Computed values

Formula, Symmetry, System, Theory, Result, lab value
rhombohedral ZnPbTe₂, "R3̄m, rhombohedral", at 3 GPa, r2SCAN, electronic DOS in a window of about ±0.2 eV centered on the Fermi energy 0.134 states/eV per atom, -
BiInAsSb, R3m, -, r2SCAN+SOC, electronic DOS in a window of about ±0.2 eV centered on the Fermi energy 0.511 states/eV per atom, -
hexagonal NbTaHf₂N₄, "P6̄m2, hexagonal", -, PBEsol, electronic DOS in a window of about ±0.2 eV centered on the Fermi energy 0.341 states/eV per atom, -
orthorhombic Zr₂VCN₂, "Immm, orthorhombic", -, revPBE, electronic DOS in a window of about ±0.2 eV centered on the Fermi energy 0.543 states/eV per atom; electron spin polarization in an energy window around EF 30.63 %; highest spin moment of any atom 0.939 μB, -
rock-salt VN, -, -, PBEsol, electronic DOS in a window of about ±0.2 eV centered on the Fermi energy 0.824 states/eV per atom; Hill shear modulus 172.8 GPa; VRH Young's modulus 444.1 GPa; elastic constant C11 693.1 GPa; elastic constant C12 170.5 GPa; elastic constant C44 130.2 GPa, "shear modulus = 159 GPa (isotropic average), Young's modulus = 357 GPa (NaCl type); VN (Fm-3m): C11 = 533 GPa (film, line-focus acoustic microscopy); VN (cubic, Fm-3m): C12 = 142 GPa (epitaxial single-crystal film on MgO(001), 2.6 um thick, SAW velocity directional variation), C44 = 138 GPa (epitaxial single-crystal film on MgO(001), 1.2 um thick, SAW velocity directional variation)"
orthorhombic MnCrTe₂, "Imm2, orthorhombic", -, r2SCAN, electronic DOS in a window of about ±0.2 eV centered on the Fermi energy 0.516 states/eV per atom; electron spin polarization in an energy window around EF 29.02 %; highest spin moment of any atom 4.135 μB, -
rhombohedral Sn₂MoSe₆, "R3̄, rhombohedral", on the lattice of MoSn2S6, LDA, electronic DOS in a window of about ±0.2 eV centered on the Fermi energy 0.406 states/eV per atom, -
Ni3Sn, R-3m, -, r2SCAN, electronic DOS in a window of about ±0.2 eV centered on the Fermi energy 0.940 states/eV per atom; average band velocity magnitude at EF 2.587 10⁵ m/s; electron spin polarization in an energy window around EF -56.18 %; highest spin moment of any atom 0.908 μB, -
Ta2W2Mo3, C2/m, "-2.4% biaxial strain in the (001) plane, other dimensions held", r2SCAN, electronic DOS in a window of about ±0.2 eV centered on the Fermi energy 0.417 states/eV per atom; strain energy Es 38.14 meV atom⁻¹; half-trace of the in-plane stress tensor (compression negative) -16.14 GPa, -
Ru5Ir, R32, -1% uniaxial strain along [11-20], vdW-DF-C09, "electronic DOS in a window of about ±0.2 eV centered on the Fermi energy 0.829 states/eV per atom; strain energy Es 2.158 meV atom⁻¹; uniaxial stress (+ tensile, − compressive) -5.402 GPa", -
ReMoTe₄, -, isolated sheet, PBEsol, electronic DOS in a window of about ±0.2 eV centered on the Fermi energy 0.366 states/eV per atom, -
orthorhombic Al₂CuTi, "Imm2, orthorhombic", +3% uniaxial strain along [010], PBE, electronic DOS in a window of about ±0.2 eV centered on the Fermi energy 0.862 states/eV per atom; average band velocity magnitude at EF 3.415 10⁵ m/s; strain energy Es 7.330 meV atom⁻¹, -
orthorhombic NiPtCo₂, "Cmmm, orthorhombic", "-2.25% uniaxial strain along [001], other dimensions held", PBEsol, "electronic DOS in a window of about ±0.2 eV centered on the Fermi energy 1.064 states/eV per atom; average band velocity magnitude at EF 3.323 10⁵ m/s; electron spin polarization in an energy window around EF -64.16 %; highest spin moment of any atom 1.659 μB; strain energy Es 9.412 meV atom⁻¹; uniaxial stress (+ tensile, − compressive) -11.85 GPa", -
rhombohedral Ga₂NP, "R3m, rhombohedral", -, LAK, electronic DOS in a window of about ±0.2 eV centered on the Fermi energy 0.041 states/eV per atom, -
hexagonal ScTe, "P6₃/mmc, hexagonal", -, PBEsol, electronic DOS in a window of about ±0.2 eV centered on the Fermi energy 0.527 states/eV per atom, -
bcc In, -, -, PBE, electronic DOS in a window of about ±0.2 eV centered on the Fermi energy 0.481 states/eV per atom; average band velocity magnitude at EF 14.35 10⁵ m/s; elastic constant C11 34.60 GPa; elastic constant C12 35.70 GPa; elastic constant C44 9.27 GPa; Hill shear modulus 2.84 GPa, "In (face-centred tetragonal, I4/mmm): shear modulus = 3.73 GPa"
tetragonal Co₂LaBaO₆, "P4/mmm, tetragonal", -, PBEsol, electronic DOS in a window of about ±0.2 eV centered on the Fermi energy 0.812 states/eV per atom; electron spin polarization in an energy window around EF -77.89 %, -
monoclinic HfVS₄, "P2/m, monoclinic", -, r2SCAN+D3(BJ)-ATM, electronic DOS in a window of about ±0.2 eV centered on the Fermi energy 0.338 states/eV per atom; electron spin polarization in an energy window around EF 88.75 %; highest spin moment of any atom 1.135 μB, -
monoclinic Ag₃LiPt₂H₄, "C2, monoclinic", -, r2SCAN, electronic DOS in a window of about ±0.2 eV centered on the Fermi energy 0.107 states/eV per atom, -
Li2CrO2, P-3m1, -, PBEsol, electronic DOS in a window of about ±0.2 eV centered on the Fermi energy 0.872 states/eV per atom; electron spin polarization in an energy window around EF 88.35 %; highest spin moment of any atom 3.555 μB, -
TaTi2VSi4, Pmm2, -, PBE, electronic DOS in a window of about ±0.2 eV centered on the Fermi energy 0.602 states/eV per atom, -
Mn₄Se₃Te, -, isolated sheet, WC, electronic DOS in a window of about ±0.2 eV centered on the Fermi energy 0.451 states/eV per atom; electron spin polarization in an energy window around EF 44.02 %; highest spin moment of any atom 1.551 μB, -
TiVO4, Cmmm, -1% uniaxial strain along [010], RPBE, electronic DOS in a window of about ±0.2 eV centered on the Fermi energy 0.522 states/eV per atom; electron spin polarization in an energy window around EF 99.93 %; highest spin moment of any atom 0.956 μB, -
tetragonal Al₂NiRu, "P4/mmm, tetragonal", -0.8% biaxial strain in the (001) plane, PBE, electronic DOS in a window of about ±0.2 eV centered on the Fermi energy 0.352 states/eV per atom; average band velocity magnitude at EF 5.303 10⁵ m/s; strain energy Es 1.693 meV atom⁻¹; half-trace of the in-plane stress tensor (compression negative) -2.606 GPa, -